DFT results

[LDA] KNbO3 (space group Amm2), uniaxial strain ε = -1% along [100]: mean atomic volume = 12.4 A^3/atom; vs experimental value: unstrained KNbO3 (Amm2): volume 12.94 Å³/atom (diffraction)
[PBEsol] WMoSe4, sheet, +3% biaxial strain in its plane: electron affinity χ = 4.09 eV
[PBE] Pt2CuTi (space group P4/mmm), under an applied pressure of 16 GPa: electronic density of states near the Fermi level (within about 0.2 eV) = 0.952 states/eV per atom, ⟨v_F⟩ = 2.523 10⁵ m/s
[r2SCAN+D3(BJ)] PI3 (space group R-3): cell parameter a = 7.114 Å, c-axis length = 21.69 Å, mass per unit volume = 4.316 g/cm³, average nearest-neighbor distance = 2.490 Å, shortest I–X distance (X in the first shell) = 2.490 Å, maximum distance from I to its first-shell neighbors = 2.490 Å; vs experimental value: PI3 (hexagonal, P63): density 4.18 g/cm³ (X-ray density)
[PBEsol] Co2Ni2SbAs3 (space group Pmm2), at 20 GPa: electronic density of states near the Fermi level (within about 0.2 eV) = 0.527 states/eV per atom
[PET-OMat-S (machine-learned potential)] ZrO2 (space group P42/nmc), +2% uniaxial strain along [110]: mean atomic volume = 11.7 A^3/atom; vs experimental value: unstrained ZrO2 (P42/nmc): volume 11.16 Å³/atom (diffraction)
[r2SCAN] SnGe2Si3N8 (space group Pm): mean atomic volume = 12.0 A^3/atom
[PBEsol] SnCO4 (space group Cc), biaxially strained by +2% in the (001) plane: cell parameter a = 8.123 Å, unit-cell edge length b = 5.002 Å, c-axis length = 7.653 Å, mass per unit volume = 4.384 g/cm³, average nearest-neighbor distance = 1.487 Å, shortest C–X distance (X in the first shell) = 1.367 Å